Computed values

[PBEsol] tetragonal Sr2HfTiO6 (I4/m), (001) in-plane biaxial strain of -0.5%: volume = 12.5 Å³ per atom
[r2SCAN] tetragonal platinum monosulfide (P4_2/mmc): calculated smallest direct gap = 0.694 eV [lab value: optical gap 0.8 eV (298 K)]
[PBEsol] trigonal K2As2SnS6 (P-3), -1.5% strain applied along the [11-20] axis: calculated smallest direct gap = 1.619 eV
[PET-OMat-S (machine-learned potential)] orthorhombic MnFe3 (Pmm2), (010) in-plane biaxial strain of +0.8%: energy relative to the unstrained cell = 2.047 meV/atom, mean in-plane stress, positive in tension = 3.754 GPa
[rSCAN] ZrN (P63/mmc), +1.5% uniaxial strain along [11-20]: density of states within about 0.2 eV of the Fermi level = 0.257 states/eV per atom, energy relative to the unstrained cell = 3.482 meV/atom, uniaxial stress, positive in tension = 6.344 GPa
[PET-MAD-S 1.6+D3(BJ) (machine-learned potential)] trigonal platinum(IV) sulfide (P-3m1), (0001) in-plane biaxial strain of -1.6% (remark: doubtful: it relaxed to a cell whose proportions differ from the given one's by over 8%): volume = 18.4 Å³ per atom [lab value: unstrained PtS2 (P-3m1): volume 18.26 Å³/atom (diffraction)]
[r2SCAN+D3(BJ)] orthorhombic As4S4TeSe (Imm2), uniaxial [100] strain of +3%, laterally clamped: mean distance to the nearest neighbour = 2.339 Å, shortest distance from As to its first shell of neighbours = 2.265 Å, longest distance from As to its first shell of neighbours = 2.511 Å
[LDA] rhombohedral BFO (R3c), (10-10) in-plane biaxial strain of +1%: density of states within about 0.2 eV of the Fermi level = 0.661 states/eV per atom, spin polarisation near the Fermi level = -66.00 %, largest spin moment on one atom = 2.178 μB, energy relative to the unstrained cell = 1.219 meV/atom, mean in-plane stress, positive in tension = 1.794 GPa [lab value: unstrained BiFeO3 (R3c): ordered moment 3.8 μB (for Fe, approximate)]